Formula & Space group & Case & Functional & Remark & Result & experiment \\
\hline
Ba$_3$Mg$_2$Cu$_2$Sb$_4$ & P-3m1 & - & DFT (r2SCAN) & - & formation energy per atom -0.9 eV per atom & - \\
Sc3CoPt2 & P4/mmm & -1.5% biaxial strain in the (001) plane & r²SCAN+SOC & doubtful & net spin moment 0.2 μB per atom & - \\
CdMg$_4$S$_3$Te$_2$ & Imm2 & - & DFT (r2SCAN) & - & formation energy per atom -1.2 eV per atom & - \\
CuTlTe$_2$ & P-4m2 & - & BEEF-vdW & - & calculated band-gap energy 0.0 eV & CuTlTe2 (phase not stated): band gap = 0.9 eV \\
Sr$_2$Ti$_2$Sb$_2$OF$_2$ & I4/mmm & (001) plane strained biaxially by +1.5% & DFT (r2SCAN) & - & cell volume per atom 20 Å^3/atom & - \\
LuPo & Fm-3m & - & OFR2 & - & cell volume per atom 29 Å^3/atom & volume = 29.20 Å³/atom (diffraction) \\
MgZn$_3$S$_3$Te & P3m1 & - & PET-OMat-S (machine-learned potential) & - & cell volume per atom 23 Å^3/atom & - \\
HfSn$_3$S$_8$ & P3m1 & - & HSEsol & - & calculated min. direct gap 2.392 eV & - \\
Au$_4$GeSb$_3$ & Pm-3m & - & hybrid DFT (HSE06) & - & calculated band-gap energy 0.0 eV & - \\
Cr$_2$FeNi$_3$ & P4/mmm & - & DFT-LDA & - & cell volume per atom 10 Å^3/atom & - \\
Au$_2$InGa$_2$ & P6$_3$/mmc & - & optB86b-vdW & - & density of states within about 0.2 eV of the Fermi energy 0.350 states/eV per atom & - \\
Cd2HgZnTe4 & Cm & +4.5% shear strain between [001] and [010] & DFT (PBEsol) & - & energy relative to the unstrained structure 3.692 meV per atom; tangential stress 0.806 GPa & - \\